GGA-PBEsol predicts that CdCs<sub>2</sub>S<sub>2</sub>O<sub>6</sub> [R-3m] has a calculated energy band gap of 3.28 eV.
LDA gives SiSn [Pmm2] a calculated energy band gap of 0.00 eV.
As measured, bulk GeO2 (rutile, P42/mnm) has a band gap of 4.6 eV (single crystal, spectroscopic ellipsometry). HSE06@PBE predicts that a cristobalite-type GeO<sub>2</sub>(001) slab [P4<sub>1</sub>2<sub>1</sub>2] (5.5 Å film) has a calculated energy band gap of 3.91 eV.
MS2 gives a GeSi<sub>4</sub>C(11-20) slab [P3m1] (3.6 Å film) a calculated energy band gap of 0.72 eV.
When Mg0.5Zn0.5O (alloy) is measured, the band gap is 4.5 eV (film, metastable solid solution). GGA-PBE gives a ZnMgO<sub>2</sub>(11-20) slab [R-3m] (7.5 Å film) a calculated energy band gap of 0.98 eV.
HSE06@PBE gives a thin (10-10)-oriented layer of InN (about 12 Å thick) a calculated energy band gap of 0.70 eV.
rev-vdW-DF2 gives an atomically thin sheet of MnSSe [P2/m] (1 layer) a calculated energy band gap of 0.00 eV.
RPBE gives a Cd<sub>2</sub>SSe(110) slab [P4/mmm] (10.9 Å film) a calculated energy band gap of 0.22 eV.
HSE06@PBE predicts that MgZn2S2Se [I-4m2] has a calculated energy band gap of 2.94 eV.
As measured, AlP (F-43m) has a band gap of 2.45 eV (300 K, indirect absorption edge). r²SCAN predicts that zinc-blende AlP [F-43m] has a calculated energy band gap of 1.92 eV.
In experiments on bulk In (I4/mmm), the band gap is 0 eV (a metal, no gap). r2SCAN+D3(BJ) predicts that a face-centered tetragonal In(001) slab (13.6 Å film) has a calculated energy band gap of 0.00 eV.
HSE06@PBE predicts that an Al<sub>2</sub>GaSb<sub>3</sub>(11-20) slab [P3m1] (4.4 Å film) has a calculated energy band gap of 1.88 eV.
GGA-PBE predicts that a TaAsP(100) slab [C2/m] (15.9 Å film) has a calculated energy band gap of 0.00 eV.
HSE06@PBE predicts that NbTaNa<sub>2</sub>O<sub>6</sub> [Fm-3m] has a calculated energy band gap of 3.71 eV.
GGA-PBE gives a Zn<sub>4</sub>MgSSe<sub>4</sub>(11-20) slab [R3m] (6.1 Å film) a calculated energy band gap of 2.13 eV.
When AlGaO3 (alloy, R-3c) is measured, the band gap is 6.45 eV (film, XPS energy-loss onset). PBE0@PBE gives AlGaO<sub>3</sub> [R-3] a calculated energy band gap of 6.20 eV.